Simulation summary

At the HSE06@PBE level, zinc-blende ZnS (F-43m) (-1% biaxial strain in the (111) plane) shows a computed band gap of 3.44 eV. When unstrained ZnS (sphalerite, F-43m) is measured, the band gap is 3.6 eV.
At the GGA-PBEsol level, NiAs-type chromium monoantimonide (ferromagnetic (0001) sheets with alternating magnetization) shows a density of states within about 0.4 eV of the Fermi level of 0.418 states/eV per atom and a largest spin moment on one atom of 2.759 μB. Measurements on CrSb (B8_1 (NiAs type), P63/mmc) find an ordered moment of 2.7 μB (for Cr, given as 2S, below Neel point, neutron diffraction).
According to HSE06@PBE, monoclinic As2Ga5P2Sb (Cm, no. 8) (-3% isotropic strain within the (001) plane) has a computed band gap of 1.11 eV.
According to MEAM (force field), tetragonal Co3Fe2Ni5 (P4/mmm, no. 123) (remark: without LO-TO splitting) has a highest zone-center phonon frequency of 297 cm⁻¹.
According to GGA-PBEsol, hexagonal Fe3Mn3Sn2 (P-6m2, no. 187) has a net magnetic moment of 1.39 μB per atom.
According to HSE06@PBE, orthorhombic BaO7Sn2Zr (Imma, no. 74) has a computed band gap of 3.93 eV.
According to PET-OMat-S (machine-learned potential), trigonal As4Ga8NSb3 (P3m1, no. 156) (remark: without LO-TO splitting) has a highest zone-center phonon frequency of 549 cm⁻¹.
At the LDA (VWN) level, Cs2LiBiBr6 (Fm-3m) (+1% uniaxial strain along [111]) shows a hole mass (harmonic mean over directions) of 1.457 m_e.
At the LDA level, orthorhombic BaO6SrZr2 (Amm2, no. 38) (remark: doubtful: it includes the strain energy of another functional's geometry) shows a formation energy of -3.65 eV per atom.
At the GGA-PBEsol level, monoclinic CuNiS2Se2 (P2/m, no. 10) (uniaxially strained by +1.5% along [001]) shows a longest distance from S to its first shell of neighbours of 2.486 Å and a mean transverse strain of -0.626 %.
At the GGA-PBEsol level, monoclinic Ge3Pd4Si (Pm, no. 6) shows a volume of 15.5 Å³ per atom.
At the GGA-PBEsol level, hcp cobalt metal (P = 5 GPa) shows a lowest optical phonon at the zone centre (negative if imaginary) of 169.5 cm⁻¹.
At the GLLB-SC level, tetragonal spinel lithium zinc niobate (uniaxially strained by +1.6% along [001]) shows a hole mass (harmonic mean over directions) of 2.541 m_e.
At the r²SCAN level, cubic O6PbSn2Sr (Fm-3m, no. 225) (remark: doubtful) shows a hole mass (harmonic mean over directions) of 1.202 m_e.
According to MACE-MPA-0 (machine-learned potential), SnTiFe2H2 (Amm2) has a volume of 10.5 Å³ per atom.
According to PET-OMAD-S (machine-learned potential), NaCl-type lanthanum monophosphide has a volume of 26.9 Å³ per atom. When it is measured, the volume is 27.18 Å³/atom (diffraction).